r2SCAN meta-GGA gives CaB3O5F (P21) a mean atomic volume of 11 Å^3/atom.

PBE0 predicts that NaCON (No. 167) has a theoretical min. direct gap of 7.20 eV and a density ρ of 2.47 g cm⁻³. Experiment gives it an optical gap of 5.06 eV (powder, UV/Vis absorption edge).

r2SCAN+rVV10, for one domain at 0 K predicts that K2TiO3 (Pna21) has a magnitude of the longitudinal piezoelectric coefficient d_33 along c of 9.5 pC/N.

r2SCAN+rVV10 gives NaLiS (No. 62) a formation energy of -1.4 eV/atom.